Simulation summary

At the DFT-HSE06 level, ordered CdSe$_{0.75}$Te$_{0.25}$ (Cm) shows a calculated minimum vertical band gap of 1.353 eV. According to DFT-r2SCAN, BaLa$_{3}$ (P4/mmm) has a density of states within about 0.2 eV of the Fermi energy of 1.415 states/eV per atom, an average electron speed at the Fermi level of 3.022 10⁵ m/s, an isotropically averaged Drude plasma energy of 3.561 eV, a bare in-plane plasma frequency ω$_{p}$,ab of 3.784 eV, an unscreened plasma frequency along c of 3.067 eV and a (ρλ)_avg over directions of 15.57 10⁻¹⁶ Ω m². At the MACE-MPA-0 (machine-learned potential) level, Y$_{2}$ZrN$_{3}$ (I4/mmm) shows a softest optical mode frequency at q = 0 (negative if unstable) of 149.5 cm⁻¹. At the DFT-r2SCAN level, AgIn$_{5}$Te$_{8}$ (P$\bar{4}$2m) shows a softest optical mode frequency at q = 0 (negative if unstable) of 30.54 cm⁻¹, a lattice thermal conductivity (κ$_{xx}$ + κ$_{yy}$ + κ$_{zz}$)/3 at 300 K of 1.993 W/(m·K), a 300 K lattice thermal conductivity (LTC) transverse to the c axis of 2.332 W/(m·K), a c-axis phonon thermal conductivity κ$_{ph}$ at T = 300 K of 1.313 W/(m·K) and an average lattice thermal conductivity of the isotopically pure crystal at 300 K of 2.006 W/(m·K). In experiments on AgIn5Te8 (P-42m), the thermal conductivity is 1.08 W/(m K) (polycrystal, 295 K, laser flash).